{"compound": "Mg2SiO4", "space_group": "Fd-3m", "system": "+0.8% biaxial strain in the (001) plane", "measured": "unstrained Mg2SiO4 (forsterite, Pnma): band gap 8.7 eV (300 K, normal-incidence specular reflectance)", "method": "HSE06@PBE", "calculated E_gap [eV]": 6.82}
{"compound": "cubic ordered Si0.125Ge0.875", "space_group": "P-43m, no. 215", "method": "PBE", "calculated E_gap [eV]": 0.00}
{"compound": "trigonal ordered Mg0.5Cd0.5S", "space_group": "P3m1, no. 156", "system": "[0001] axis strained by +3%, remaining dimensions unchanged", "method": "PBE0@PBE", "calculated E_gap [eV]": 3.53}
{"compound": "hexagonal YSeH", "space_group": "P-6m2, no. 187", "system": "uniaxial [11-20] strain of +1.6%", "method": "PBE0@PBE", "calculated E_gap [eV]": 2.81}
{"compound": "orthorhombic vanadium tantalum nitride VTaN2", "space_group": "Imm2, no. 44", "method": "PBE", "calculated E_gap [eV]": 0.00}
{"compound": "tetragonal ordered In0.25Ga0.75As", "space_group": "P-4m2, no. 115", "measured": "In0.25Ga0.75As (alloy, F-43m): band gap 1.18 eV (film, strained on GaAs, optical measurement)", "method": "LAK", "calculated E_gap [eV]": 0.65}
{"compound": "fluorite CaF2", "system": "at a pressure of 4 GPa", "measured": "CaF2 (Fm-3m) at ambient pressure: optical gap 11.2 eV (VUV reflectance)", "method": "HSE06@PBE", "calculated E_gap [eV]": 9.77}
{"compound": "β-SiC", "system": "at a pressure of 4 GPa", "measured": "SiC (β (cubic, diamond-type), F-43m) at ambient pressure: band gap 2.2 eV", "method": "GW (G₀W₀@PBE)", "calculated E_gap [eV]": 2.22}
{"compound": "w-BN", "space_group": "P6_3mc, no. 186", "measured": "BN (phase not stated): band gap 6.0 eV", "method": "PBE0", "calculated E_gap [eV]": 7.33}
{"compound": "cubic SrF2", "space_group": "Fm-3m, no. 225", "method": "PBE0@PBE", "calculated E_gap [eV]": 9.92}
{"compound": "zinc-blende BP", "measured": "band gap 2.0 eV (298 K)", "method": "LDA", "calculated E_gap [eV]": 1.17}
{"compound": "trigonal beryllium zinc sulfide BeZnS2", "space_group": "P3m1, no. 156", "method": "PBE", "calculated E_gap [eV]": 3.10}
{"compound": "AuCd-type MoPt", "method": "PBE", "calculated E_gap [eV]": 0.00}
{"compound": "tetragonal intermetallic NbTaMo", "space_group": "I4mm, no. 107", "method": "PBEsol", "calculated E_gap [eV]": 0.00}
{"compound": "trigonal ordered Cd0.5Hg0.5S", "space_group": "P3m1, no. 156", "system": "at a pressure of 6 GPa", "method": "PBE0", "calculated E_gap [eV]": 2.10}
{"compound": "trigonal BaAlSiH", "space_group": "P3m1, no. 156", "method": "PBE0@PBE", "calculated E_gap [eV]": 1.69}
{"compound": "B1 SrSe", "measured": "band gap 3.81 eV (single crystal, optical spectra)", "method": "SCAN", "calculated E_gap [eV]": 2.64}
{"compound": "tetragonal GaBP2", "space_group": "P-4m2, no. 115", "system": "at a pressure of 4.5 GPa", "method": "GLLB-SC", "calculated E_gap [eV]": 0.54}
{"compound": "trigonal scandium indium aluminum nitride ScInAlN3", "space_group": "P3m1, no. 156", "system": "uniaxial [0001] strain of +2%", "method": "HSE03", "calculated E_gap [eV]": 2.55}
{"compound": "Mo2N", "space_group": "P42/mnm", "system": "on the lattice of Ti2N", "measured": "unstrained Mo2N (phase not stated): band gap 0 eV (a metal, no gap)", "method": "r²SCAN+SOC", "calculated E_gap [eV]": 0.00}
{"compound": "cubic Na", "space_group": "Im-3m, no. 229", "system": "+0.5% (110) biaxial strain", "measured": "unstrained Na (bcc, Im-3m): band gap 0 eV (a metal, no gap)", "method": "rVV10", "calculated E_gap [eV]": 0.00}
{"compound": "GaAlN2", "space_group": "P4/nmm", "method": "PBE", "calculated E_gap [eV]": 2.04}
{"compound": "sodium chloride NaCl", "measured": "band gap 8.97 eV", "method": "GW (G₀W₀@PBE)", "calculated E_gap [eV]": 8.07}
{"compound": "hcp Ag", "space_group": "P6_3/mmc, no. 194", "system": "initial structure: hcp", "measured": "Ag (Fm-3m): band gap 0 eV (a metal, no gap)", "method": "PBE+D3(BJ)", "calculated E_gap [eV]": 0.00}
{"compound": "purple plague (AuAl2)", "space_group": "Fm-3m", "measured": "band gap 0 eV (a metal, no gap)", "method": "PBE+SOC", "calculated E_gap [eV]": 0.00}
{"compound": "tetragonal ordered Cd0.5Zn0.5Se", "space_group": "P-4m2, no. 115", "system": "at a pressure of 2 GPa", "measured": "Cd0.5Zn0.5Se (alloy, F-43m) at ambient pressure: band gap 2.1 eV (experimental value quoted from Adachi's 2009 compilation)", "method": "HSE06@PBE", "calculated E_gap [eV]": 1.83}
{"compound": "trigonal intermetallic TiAg", "space_group": "P-3m1, no. 164", "method": "PW91", "calculated E_gap [eV]": 0.00}
{"compound": "cubic ZnS", "system": "at a pressure of 3 GPa", "measured": "ZnS (zinc-blende, F-43m) at ambient pressure: band gap 3.67 eV (298 K, direct, optical absorption)", "method": "GW (G₀W₀@PBE)", "calculated E_gap [eV]": 3.54}
{"compound": "InScN2", "space_group": "P3m1", "method": "PBEsol", "calculated E_gap [eV]": 1.44}
{"compound": "rhombohedral potassium lanthanum sulfide KLaS2", "space_group": "R-3m, no. 166", "system": "+4.5% (0001) biaxial strain", "measured": "KLaS2 (R-3m): optical gap 3.82 eV (at room temperature, from the photoluminescence excitation spectrum, on a lightly Eu-doped single crystal)", "method": "GW (G₀W₀@PBE)", "calculated E_gap [eV]": 4.37}
{"compound": "SrHgO2", "space_group": "R-3m", "system": "+1.5% biaxial strain in the (0001) plane", "method": "HSE06@PBE", "calculated E_gap [eV]": 3.88}
{"compound": "cubic lithium nickel silicide LiNi2Si", "space_group": "Fm-3m, no. 225", "system": "cell parameters taken from LiCu2Si", "method": "PBEsol", "calculated E_gap [eV]": 0.00}